Calculated properties

Formula; Space group; Case; lab value; Functional; Remark; ω_max(Γ) [1/cm]
Mn4GaAlP4; C2/m; -; -; SevenNet-0 (machine-learned potential); "doubtful: it relaxed to a cell whose proportions differ from the given one's by over 8%; without LO-TO splitting"; 390
Ge5S2Se3; R-3m; -; -; PET-OMat-S (machine-learned potential); without LO-TO splitting; 233
B1 rubidium chloride; -; +3% biaxial strain parallel to (001); RbCl (Fm-3m): highest zone-centre phonon 118 cm⁻¹ (film, far-infrared transmission); PBEsol; without LO-TO splitting; 125
In4AsN3; P-43m; -; -; GFN1-xTB (tight binding); without LO-TO splitting; 413